ordered Ge1.5Si1.5N4 in Cc, No. 9 (-0.75% biaxial strain parallel to (001)) was studied in GGA-PBE, where its volume per atom equals 11.6 Å³/atom.
Within SevenNet-0 (machine-learned potential), FeO6Sr2Ta in P4/mmm, No. 123 (+0.8% uniaxial deformation along [100]) is found to have a volume per atom of 13.1 Å³/atom. When unstrained FeO6Sr2Ta (P21/c) is measured, the volume is 12.57 Å³/atom (diffraction).